SrTlO6I [P312] by DFT-HSE06 → average volume per atom 15.3 Å³/atom
Hf5Al2N3 [R-3m], +1% uniaxial strain along [11-20] by PET-MAD-S 1.6 (machine-learned potential) → average volume per atom 14.9 Å³/atom
Ta-Pt-Sn compound TaPt6Sn [No. 123] by DFT-HSE06 → average volume per atom 15.9 Å³/atom
Ta-Co-Al compound Ta2Co3Al [No. 123] by TM → average volume per atom 12.9 Å³/atom
oxygen (O) [No. 63], started as P-1 by HSE06+D3(BJ) (remark: doubtful: it relaxed to a cell whose proportions differ from the given one's by over 8%) → average volume per atom 12.8 Å³/atom
silver antimony disulfide (AgSbS2) [No. 62], -0.5% biaxial strain in the (010) plane by DFT-HSE06 → average volume per atom 23.8 Å³/atom [experiment: unstrained AgSbS2 (C2/c): volume = 23.17 Å³/atom (diffraction)]
CoNiAs (cobalt nickel arsenide) [No. 62] by DFT-PBEsol → average volume per atom 11.8 Å³/atom
Li4CuCl5 (lithium copper chloride) [No. 160] by DFT-PBEsol → average volume per atom 19.6 Å³/atom
Au-Cu compound AuCu3 [No. 139] by optB86b-vdW → average volume per atom 13.2 Å³/atom [experiment: AuCu3 (Pm-3m): volume = 13.08 Å³/atom (diffraction)]
CsPbInCl6 (cesium lead indium chloride) [No. 149], -0.75% biaxial strain in the (0001) plane by DFT-PBEsol → average volume per atom 35.9 Å³/atom
Nb-Co-Ni-Ti compound Nb2Co8NiTi [No. 156] by SevenNet-0 (machine-learned potential) → average volume per atom 12.3 Å³/atom
Mn-Ru-Rh-Ga compound MnRuRhGa [No. 160], at 12 GPa by MACE-MPA-0 (machine-learned potential) → average volume per atom 13.2 Å³/atom
Nb-In compound Nb15In [No. 221] by MACE-MPA-0 (machine-learned potential) → average volume per atom 18.4 Å³/atom
SrCd4Ge3 (strontium cadmium germanide) [No. 123] by DFT-HSE06 → average volume per atom 23.9 Å³/atom
PbZnSe2 (lead zinc selenide) [No. 26] by DFT-HSE06 → average volume per atom 30.4 Å³/atom
BaVO3 (barium vanadium oxide) [No. 164] by SevenNet-0 (machine-learned potential) → average volume per atom 13.5 Å³/atom